DFT results

Formula & Symmetry & System & Method & Result & experimental value \\
\hline
BeMgSi$_{2}$As$_{4}$ & I$\bar{4}$, no. 82 & -1% equibiaxial strain in (001) & r²SCAN & calculated smallest direct gap 1.482 eV & - \\
stannite-type ZnCu$_{2}$GeSe$_{4}$ & - & - & SOGGA & energy of formation -0.31 eV/atom & - \\
Cu$_{3}$AsCl$_{3}$ & Pm, no. 6 & - & r²SCAN & density of states within about 0.2 eV of the Fermi level 0.100 states/eV per atom; shear modulus (Hill average) 14.44 GPa; Young's modulus (Hill average) 37.76 GPa; Poisson's ratio (Hill average) 0.308; longitudinal speed of sound in a polycrystal 3.538 km/s; transverse speed of sound in a polycrystal 1.865 km/s & - \\
montroydite (HgO) & - & under biaxial strain of -2.4% in the (010) plane, other dimensions fixed & ωB97X & calculated band gap 7.26 eV & unstrained HgO (Pnma): band gap = 2.2 eV (at an unstated temperature) \\